r2SCAN, with faces that a learned potential relaxed and DFT didn't gives monoclinic CuNaO2 (C2/m) a formation energy of a 5 nm nanoparticle from MLIP-relaxed slabs (no DFT relaxation) of -1.081 eV/atom.

VASP (RPBE) predicts that the Pt overlayer on Ru(0001) at a temperature of 300 °C and a pressure of 10000 Pa (remark: counted from water less hydrogen) has an energy of adsorbed oxygen of 1.92 eV.

r2SCAN+rVV10 gives orthorhombic CuISe3 (Pmna) a formation enthalpy of -0.11 eV/atom.

DFT-r2SCAN gives Pt2In2Sn (P63/mmc) an average volume per atom of 21.3 Å3/atom.

r2SCAN+rVV10 predicts that tetragonal LaSbTe (I4/mmm) has a formation enthalpy of -1.48 eV/atom.

VASP (PBE+U) gives beryllium in Ga20In16N36 of thickness 25 nm a defect energy level relative to the valence band maximum of 0.8178 eV, a log10(τ_SRH) of -9.23 s and a log₁₀ IQE at 10 A/cm² of -2.46 %.

DFT-HSE06 predicts that SrLa2S2F4 (I4/mmm) has a calculated Eg^dir of 2.74 eV.

DFT-r2SCAN gives monoclinic MgNd2O6Ti (P21/m) a shear modulus G of 92 GPa and a modulus of elasticity in tension of 232 GPa.

DFT-PBEsol predicts that TbNi3ZnSn (R3m) (remark: 4f levels left out) has a calculated band gap of 0.00 eV.

vdW-DF-cx predicts that a (0001)-oriented surface of rhombohedral HfO3Sn (R-3) has an ionisation energy of 5.12 eV.

DFT-r2SCAN predicts that a (210)-oriented surface of cubic CuLa2Ni (Fm-3m) (spin polarization neglected) has a surface energy γ of 0.81 J m⁻².

DFT-r2SCAN gives orthorhombic Cu3Mg5Sb5 (Imm2) a theoretical density of 5.41 g/cm^3, a cohesive energy per atom of 2.87 eV/atom and a DOS(EF) of 0.307 per eV per atom.

r2SCAN+rVV10 predicts that tetragonal Cd3O5Si (P4/nmm) has a magnetic moment per atom of 0.00 Bohr magnetons per atom.

DFT-r2SCAN gives triclinic MgO3W (P-1) a magnetic moment per atom of 0.00 Bohr magnetons per atom.

DFT-r2SCAN predicts that CaAuCl (R-3m) has a magnetic moment per atom of 0.00 Bohr magnetons per atom.

VASP (PBE, initial state) gives the F-Si(O)-Si-SH surface dimer at ε = +1% a Si 2p XPS shift of the right-hand atom of 0.21 eV.

DFT-r2SCAN gives orthorhombic Ge2IrNd (Immm) a theoretical density of 10.06 g/cm^3, an energy relative to the most stable decomposition products of -33 meV atom⁻¹ and a DOS(EF) of 0.35 per eV per atom.

DFT-PBE predicts that the Ta Σ5(310) GB with B has an interfacial energy of the grain boundary of 0.167 J m⁻², an E_seg of the least bound solute of -2.68 eV and a GB expansion of 0.349 angstrom.

a learned potential, on a structure that the potential relaxed and DFT didn't gives Li7Al3O8 (P-1) a V_MLIP (MLIP-relaxed geometry, not DFT-relaxed) of 9.30 Å3/atom, an energy of formation ΔEf from a machine-learned interatomic potential at the geometry optimized with that potential rather than DFT of -2.745 eV/atom and a MLIP energy above competing phases (MLIP-relaxed structure, no DFT relaxation) of 42 meV atom⁻¹.

VASP (HSE06 single points, Freysoldt) predicts that threefold-coordinated oxygen vacancy in a 4.9 nm HfO2 film on 3.38 nm of SiO2 has an Eb of 0.000 eV, a memory window of 4.75 V, a log10 retention time (s) of 7.84 and a log₁₀(t_erase/s) of 0.127.

DFT-r2SCAN gives triclinic BaGe2NaO7Sc (P-1) a formation enthalpy of -2.57 eV/atom.

VASP (PBEsol) with Borisov's relation predicts that polycrystalline Cu containing 0.15% Zr (grain size 90 nm, Σ5(310) boundaries) has a host diffusion activation energy QGB in the covered boundary of 1.60 eV, a solute remaining in the grains of 0.025 at%, an energy change on segregation of -1.75 eV and a log10 hours to failure of 6.43.

the study of a defect (r2SCAN, against HSE06's band edges) gives interstitial H in AgMg2InTe4 (Pmn21) an E_f(H_i⁺, EF = E_VBM) of 0.70 eV and a defect formation energy at mid-gap under the most favorable growth conditions of 1.71 eV.

HSE06+D3 gives monoclinic Mo3Nb6O38Se6 (C2) a formation enthalpy of -1.67 eV/atom.

r2SCAN+rVV10 predicts that a (100)-oriented surface of defect chalcopyrite Al2Te4Zn has a semi-local DFT ionization potential (IP) of 6.02 eV and a χ (semilocal DFT) of 4.12 eV.

DFT-r2SCAN gives CaNi4B (P6/mmm) a magnetic moment per atom of 0.00 Bohr magnetons per atom.

DFT-r2SCAN gives a (01-12)-oriented surface of rhombohedral Ac2LiRh3 (R-3m) a surface energy γ of 0.94 J m⁻².

r2SCAN+rVV10 gives trigonal C2Na2Pt (P-3m1) a theoretical density of 4.97 g/cm^3, an energy relative to the most stable decomposition products of 24 meV atom⁻¹ and a cohesive energy per atom of 4.85 eV/atom.

HSE (33% exact exchange) with PBEsol spin-orbit shift gives 10^20.4 cm⁻³ Be-doped GaSb from growth at 700 °C and anion share 0.5 an acceptor energy level of 0.0107 eV.

rev-vdW-DF2 predicts that rhombohedral Ac2I2Tl (R-3m) has a formation enthalpy of -0.98 eV/atom.

In experiments on CuK2Se4V (Fddd), the volume is 27.39 Å³/atom (293 K, diffraction). r2SCAN+rVV10 gives orthorhombic CuK2Se4V (Fddd) an average volume per atom of 26.7 Å3/atom.

DFT-PBEsol gives hexagonal AgBe71 (P-62m) an average volume per atom of 8.0 Å3/atom.